According to PET-OMat-S (machine-learned potential), tetragonal tungsten(VI) oxide (P4/ncc, No. 130) (remark: doubtful) has a total-energy difference E − E_P1 of -50.27 meV atom⁻¹.
According to GFN1-xTB (tight binding), Al6PAs5 (P3m1) has a G_Hill of 29.32 GPa, a Hill-averaged Young's modulus of 76.97 GPa, a stiffness matrix element C11 of 115.0 GPa, a stiffness matrix element C12 of 49.38 GPa, a stiffness matrix element C13 of 41.24 GPa and a stiffness matrix element C33 of 122.0 GPa.
At the DFT-PBEsol level, LaScTiBiO₆ (Pm, No. 6) (at 2 GPa) (remark: doubtful) shows a D(E) averaged from about 0.2 eV below to about 0.2 eV above E_F of 0.042 states/eV per atom.
According to DFT-PBE, In₃GaO₆ (R3, No. 146) has a mean atomic volume of 12.4 Å³ per atom.
At the DFT-PBE level, Ti₃C₂Si (P6₃/mmc, No. 194) (+1.5% biaxial strain in the (11-20) plane) shows an ε_⊥ (normal to the (112̄0) plane) of -0.742 %.
According to PET-OMat-S (machine-learned potential), spinel cadmium chromium sulfide (+1.5% biaxial strain in the (001) plane) has a mean atomic volume of 19.8 Å³ per atom. Experiment gives unstrained CdCr2S4 (Fd-3m) a volume of 19.05 Å³/atom (diffraction).
At the DFT-PBEsol level, ReLi₂Cl₆ (R3̄, No. 148) (remark: not the ground state) shows a net magnetic moment μ of 0.33 μ_B/atom.
At the PET-OMat-S (machine-learned potential) level, TaN (P-62m) (+3% biaxial strain in the (0001) plane, other dimensions held) shows an elastic strain energy of 44.97 meV atom⁻¹ and a ⟨σ_∥⟩ (tension positive) of 19.75 GPa.
According to DFT-PBEsol, Al2PBi (R-3m) (-1.2% biaxial strain in the (0001) plane) has an a of 3.646 Å, a c lattice constant of 21.13 Å, a mass density of 6.020 g cm⁻³, a ⟨d_NN⟩ of 2.635 Å, a min. Bi–1NN distance of 3.012 Å and a first-shell Bi bond distance (max.) of 3.012 Å.
According to DFT-PBEsol, TiSiC₂ (R3m, No. 160) has a stiffness matrix element C33 of 372.2 GPa, a stiffness matrix element C44 of 23.70 GPa and a ν_VRH of 0.348.
According to DFT-r2SCAN, rutile-type tungsten dioxide has a density of states at the Fermi level of 0.234 states/eV per atom.
According to MACE-MPA-0+D3(BJ) (machine-learned potential), a 2D slab of WSe₂ (tungsten diselenide) (+1% biaxial strain in its plane) has an elastic strain energy of 2.651 meV atom⁻¹ and a mean in-plane 2D stress (positive = tensile) of 1.331 N/m.
According to DFT (LDA), GeSiCSn (Cm, No. 8) has a mean atomic volume of 18.1 Å³ per atom.
According to DFT-PBE, PbHfO2S (P4/mmm) (at 3 GPa) has a volumetric change of -2.539 %.
At the DFT-PBE level, CuGaW₂O₈ (P2, No. 3) shows a ΔH_f of -1.82 eV atom⁻¹.
According to DFT (LDA), HfSn₂GeO₈ (Cmm2, No. 35) (-3% uniaxial strain along [100]) has a directionally averaged hole effective mass (harmonic mean) of 1.543 m₀, an elastic strain energy of 11.98 meV atom⁻¹ and a uniaxial stress σ (positive in tension) of -11.06 GPa.
According to DFT-PBE, MgZnSiGeO₆ (R3, No. 146) (+0.5% uniaxial strain along [0001]) has an a of 4.908 Å, a c lattice constant of 13.96 Å, a mass density of 4.897 g cm⁻³, a ⟨d_NN⟩ of 1.866 Å, a min. Ge–1NN distance of 1.880 Å and a first-shell Ge bond distance (max.) of 1.972 Å.
According to DFT-r2SCAN, ZrSiGe₂ (P4̄m2, No. 115) has a ΔH_f of 0.23 eV atom⁻¹.
At the DFT-PBE level, a 2D slab of PtSe₂ (platinum diselenide) (-1.5% biaxial strain in its plane) shows an elastic strain energy of 5.118 meV atom⁻¹ and a mean in-plane 2D stress (positive = tensile) of -1.358 N/m.
According to SCAN, HfZrSnS6 (P3m1) has a calculated bandgap of 0.00 eV.
At the DFT (LDA) level, wurtzite boron nitride (+1% uniaxial strain along [11-20]) shows a calculated bandgap of 4.94 eV. In experiments on unstrained BN (phase not stated), the band gap is 6.0 eV (indirect).
According to rSCAN, LiPtF₆ (R3̄, No. 148) has a D(E) averaged from about 0.2 eV below to about 0.2 eV above E_F of 0.974 states/eV per atom.
At the SevenNet-0 (machine-learned potential) level, Ta₂GaAl (Pmmm, No. 47) (remark: doubtful: it relaxed to a cell whose proportions differ from the given one's by over 8%) shows a mean atomic volume of 16.6 Å³ per atom.
At the DFT-r2SCAN level, Ti₃ZrNb₂N₆ (P3m1, No. 156) shows a mean atomic volume of 10.4 Å³ per atom.